First-principles data

| Crystal | Symmetry | Case | Functional | Remark | Result | observed |
|---|---|---|---|---|---|---|
| trigonal Ag7Ga2 | P-3m1 | +2% uniaxial strain along [0001] | PBEsol | - | density of electronic states g(E) within roughly 0.2 eV on either side of the Fermi level 0.263 states/eV per atom; axial stress under uniaxial loading (tensile positive) 1.889 GPa | - |
| rhombohedral In5N3PAs | R3m | - | LDA | doubtful | density of electronic states g(E) within roughly 0.2 eV on either side of the Fermi level 0.092 states/eV per atom | - |
| C3Si | Pmma | +3% biaxial strain in the (001) plane | r²SCAN-L | - | V/N 8.4 Å^3/atom | - |
| monoclinic C18H8N4O2 | C2/m | at 1 GPa | r²SCAN+D3(BJ) | - | calculated E_g (direct) 1.684 eV | - |
| Mn3Pt | P-4m2 | +4.5% biaxial strain in the (100) plane | MACE-MPA-0 (machine-learned potential) | doubtful | V/N 13.8 Å^3/atom | unstrained Mn3Pt (Pm-3m): volume = 14.08 Å³/atom (diffraction) |
| trigonal B6NP4As | P3m1 | at 5 GPa | HSE06 | - | ΔV/V -2.584 % | - |
| rhombohedral CuScSeTe | R3m | on the lattice of CuGaSeTe | r2SCAN | doubtful: the gap is so narrow that the bands may be crossed or inverted | calculated E_g (direct) 0.998 eV | - |
| monoclinic Pb2CdSn3S6 | C2/m | - | r2SCAN | doubtful: it includes the strain energy of another functional's geometry | formation enthalpy -0.53 eV atom⁻¹ | - |
| orthorhombic Cd3HgS4 | Amm2 | - | HSE06 | - | calculated E_g (direct) 1.581 eV | - |
| trigonal ReSSe | P3m1 | - | HSE06+D3(BJ) | - | calculated energy band gap 0.00 eV | ReSSe (alloy, P-1): optical gap = 1.39 eV (exciton peak in optical absorption) |
| VTe | Cmcm | +1% biaxial strain in the (001) plane | PBEsol | - | maximum first-shell V–neighbour separation r_max 2.782 Å; lattice strain perpendicular to the (001) planes -1.671 % | - |
| rhombohedral In2B2P3Sb | R3m | - | HSE06 | doubtful | calculated E_g (direct) 0.398 eV | - |
| LuMn6Se8 | Fm-3m | - | PBEsol | not the ground state | bulk modulus B 41 GPa | - |
| monoclinic Pb3HgSSe3 | Pm | - | PBEsol | - | V/N 32.2 Å^3/atom | - |
| Li2Ti7Nb6O30 | P3 | -4.5% uniaxial strain along [1-100], other dimensions held | HSE06 | - | calculated energy band gap 4.04 eV | - |
| C9H8BrNO | P-1 | at 4 GPa | r²SCAN+D3(BJ) | without LO-TO splitting | ω_max(Γ) 3249 cm-1 | - |